DFT results

Q: What does DFT-PBEsol give for LaAg<sub>2</sub>InO<sub>2</sub>Se<sub>2</sub> (space group #99)?
A: The heat of formation is -1.27 eV per atom.

Task: estimate the DFT (r2SCAN) result for MgBi2O6 (space group P42/mnm) (+1.5% uniaxial strain along [110]).
Answer: avg. transverse strain ε<sub>T</sub> -0.152 %

Measurements on unstrained Fe (bcc, Im-3m) find an ordered moment of 2.2 μB (for Fe, 0 K, neutron diffraction).
Task: estimate the WC result for bcc Fe (space group Im-3m) (-2.4% uniaxial strain along [111]).
Answer: N(E) within ~0.2 eV of E<sub>F</sub> 0.939 states/eV per atom, Fermi velocity averaged over the Fermi surface 4.300 10⁵ m/s, spin polarization near the Fermi level 40.98 % and maximum site-projected spin moment 2.085 μ_B

Task: estimate the vdW-DF-C09 result for S (space group P41212) (at 4 GPa).
Answer: enthalpy difference with respect to the P42/mnm structure -16.68 meV per atom

Task: estimate the DFT (LDA) result for Nb<sub>3</sub>GeO<sub>6</sub> (space group #182) (+0.8% biaxial strain in the (0001) plane).
Answer: calculated VBM–CBM gap 0.00 eV

Q: What does hybrid DFT (HSE06) give for AuHg<sub>2</sub>GaS<sub>4</sub> (space group #121)?
A: The calculated E<sub>g</sub> (direct) is 0.583 eV.

As measured, Ne (solid, Fm-3m) at ambient pressure has a band gap of 21.4 eV (between occupied and unoccupied single-particle bands).
Q: What does revTPSS give for Ne (space group Fm-3m) (at 4.5 GPa)?
A: The calculated VBM–CBM gap is 13.25 eV.

Task: estimate the PET-OMat-S (machine-learned potential) result for CaLi<sub>2</sub>SiTe<sub>4</sub> (space group #121).
Answer: heat of formation -0.79 eV per atom

Task: estimate the DFT (r2SCAN) result for Ba<sub>2</sub>TlSbO<sub>6</sub> (space group #148) (remark: doubtful: the cell is unstable against strain in DFT).
Answer: C<sub>11</sub> 163.6 GPa, C<sub>12</sub> 142.0 GPa, C<sub>13</sub> 85.89 GPa, C<sub>33</sub> 215.7 GPa and C<sub>44</sub> 34.15 GPa

Q: What does DFT (LDA) give for Sc<sub>2</sub>Rh<sub>4</sub>Zn<sub>2</sub>B (space group #139) (remark: doubtful: it includes the strain energy of another functional's geometry)?
A: The heat of formation is -0.75 eV per atom.

Q: What does DFT (r2SCAN) give for Ta<sub>3</sub>Co<sub>4</sub>Ge<sub>4</sub> (space group #71)?
A: The cell volume per atom is 13.6 A^3/atom.

Task: estimate the DFT (LDA) result for TiRuCoAl (space group #47) (remark: without LO-TO splitting).
Answer: top zone-centre optical mode 407 cm-1

Task: estimate the DFT (r2SCAN) result for Fe9Al2Si (space group P-3m1).
Answer: cell volume per atom 11.9 A^3/atom

In experiments on unstrained CsIO3 (R3m), the volume is 20.37 Å³/atom (296 K, diffraction).
Q: What does DFT-PBEsol give for CsIO<sub>3</sub> (space group #160) (-0.8% biaxial strain in the (0001) plane)?
A: The cell volume per atom is 19.4 A^3/atom.

Q: What does DFT (r2SCAN) give for Rb<sub>2</sub>CdTiO<sub>4</sub> (space group #82)?
A: The bulk modulus B<sub>0</sub> is 47 GPa.

In experiments on ZrN (Fm-3m), the volume is 11.99 Å³/atom (diffraction).
Task: estimate the DFT-PBEsol result for rock-salt ZrN (space group #225).
Answer: cell volume per atom 11.8 A^3/atom